Calculations on Ba4GeS5 (I4) (at 2 GPa) with DFT (LDA) yield a volume of 28.0 Å³/atom. Calculations on AgCu2AsTe4 (I-42m) with DFT-HSE06 (remark: doubtful) yield a calculated smallest direct gap of 0.290 eV. Calculations on HfSiGe2O8 (Pmmm) with DFT-PBEsol (remark: without LO-TO splitting) yield a highest zone-center phonon frequency of 902 cm-1. Calculations on LaYFe₂Ge₂Si₄ (Amm2, No. 38) with DFT-HSE06 yield a volume of 16.6 Å³/atom. Calculations on zincblende indium(III) antimonide (F4̄3m, No. 216) (uniaxial strain ε = +2% along [110]) with DFT (LDA) yield a volume of 34.0 Å³/atom. In experiments on unstrained InSb (F-43m), the volume is 34.12 Å³/atom (diffraction). Calculations on AlB2-type ZrB2 (P6/mmm) with DFT-r2SCAN yield a density of states within about 0.4 eV of the Fermi level of 0.100 states/eV per atom, a Drude plasma energy (mean over directions) of 4.554 eV, a Drude plasma energy (in the basal plane) of 4.618 eV, a Drude plasma energy (along c) of 4.425 eV, a resistivity times mean free path, ρλ (mean over directions) of 22.75 10⁻¹⁶ Ω m² and a resistivity times mean free path, ρλ (in the basal plane) of 22.15 10⁻¹⁶ Ω m². With DFT (LDA), we obtain for Ba2N2F (C2/c) (remark: doubtful: it includes the strain energy of another functional's geometry) a formation energy of -1.86 eV/atom. With DFT-HSE06, we obtain for ordered Hf₁.₅Zr₀.₅Pd (P4mm, No. 99) a volume of 19.6 Å³/atom. Calculations on TaWCu₂ (Pm, No. 6) with DFT-PBEsol yield a phonon-limited resistivity at 300 K of 17.6 μΩ cm. With AM05, we obtain for Zn4S3Se (P-4m2) a mean electronic relative permittivity of 6.261, a long-wavelength refractive index (mean over directions) of 2.502 and a birefringence (extraordinary less ordinary index) of -0.007. Calculations on ordered Ba₀.₅Sr₀.₅AlGaO₄ (P3̄, No. 147) (ε_biax = -0.5% in the (0001) plane) with TASK yield a calculated band gap of 5.96 eV. Calculations on AuInS₂ (Pmn2₁, No. 31) with rev-vdW-DF2 yield a formation energy of -0.32 eV/atom. With rev-vdW-DF2, we obtain for CoS (cobalt monosulfide) (F4̄3m, No. 216) a volume of 15.1 Å³/atom. Experimentally, CoS (P63/mmc) has a volume of 12.66 Å³/atom (diffraction). Calculations on ordered Ta₀.₅Nb₀.₅Mo₄ (Cmmm, No. 65) (ε_biax = +1% in the (001) plane) with DFT-r2SCAN (remark: without LO-TO splitting) yield a highest zone-center phonon frequency of 264 cm-1. Calculations on Re3Si4 (I4/mmm) with DFT-HSE06 yield a density of states within about 0.2 eV of the Fermi level of 0.320 states/eV per atom. Calculations on Ta₃PtB₄ (Pmmm, No. 47) with DFT-r2SCAN yield a volume of 11.0 Å³/atom. With DFT (LDA), we obtain for YRh₂NiB (P4/mmm, No. 123) a density of states within about 0.2 eV of the Fermi level of 0.069 states/eV per atom. With r²SCAN0+SOC, we obtain for Sr₂PbO₄ (strontium orthoplumbate) (Pbam, No. 55) a calculated smallest direct gap of 3.770 eV. Experimentally, it has an optical gap of 1.75 eV (roughly, at room temperature, by diffuse reflectance, on a powder). With DFT-HSE06, we obtain for red zinc diphosphide (strained +4.5% in shear between [001] and [100]) a calculated band gap of 2.16 eV. Experimentally, unstrained ZnP2 (P43212) has a band gap of 2.1 eV (single crystal, indirect gap). Calculations on ordered Mg₀.₇₅Zn₀.₂₅Se₀.₂₅Te₀.₇₅ (R3m, No. 160) with DFT-PBEsol yield a hole mass (harmonic mean over directions) of 0.342 m_e, a shear modulus (Hill average) of 14.40 GPa, a Young's modulus (Hill average) of 38.71 GPa, an elastic constant C11 of 64.80 GPa and an elastic constant C12 of 30.85 GPa. Calculations on BiSbAs₂ (R3m, No. 160) (uniaxial strain ε = +0.5% along [11̄00]) with HSE06+D3(BJ) yield a calculated band gap of 0.00 eV. With DD-RSH-CAM, we obtain for hexagonal lanthana (uniaxial strain ε = +2% along [11̄00]) a calculated smallest direct gap of 6.478 eV. Experiment gives La2O3 (C-form, Ia-3) an optical gap of 5.6 eV (film, onset of strong absorption, UV absorption edge). With AM05, we obtain for TaIrGe (F-43m) (on the lattice of TaIrSi) a calculated smallest direct gap of 1.617 eV. Calculations on Rb4ZnP2 (R-3m) with DFT-PBEsol yield a mean electron effective mass of 0.26 m_e.